Calculated properties

Q: What does HSEsol give for SnPt3S4Se4 in Cm, monoclinic?
A: The computed widest gap near the Fermi level is 0.679 eV and the computed gap between filled and empty levels is 0.679 eV.

Q: What does mBEEF give for TaCo5Al4 in P4/mmm, tetragonal (remark: doubtful: it includes the strain energy of another functional's geometry)?
A: The energy of formation is -0.6 eV per atom.

Q: What does HSE give for La4Ag3Sn in I4/mmm, tetragonal?
A: The computed band gap is 0.0 eV.

Task: estimate the GAM result for Y2Zr2N3 in C2/m, monoclinic.
Answer: computed band gap 0.0 eV

Experimentally, Na3Bi (P63/mmc) has a band gap of 0.36 eV (film, 1 layer, 5 K, scanning tunnelling spectroscopy).
Task: estimate the r2SCAN+D4 result for the (0001) facet of sodium bismuthide in P-3c1, trigonal (14.4 Å slab).
Answer: computed smallest direct gap 0.441 eV

Q: What does r2SCAN+SOC give for vanadium disilicide in I4/mmm, tetragonal?
A: The density of states within about 0.4 eV of the Fermi level is 0.401 states/eV per atom.

Q: What does r²SCAN give for Ni substituting for Al in PtPd2Al in Fmmm (1 in 8)?
A: The substitution energy is 3.0 eV.

Q: What does GGA-PBEsol give for Rb3Na2AuSb2 in R-3m, rhombohedral?
A: The volume is 33 Å³ per atom.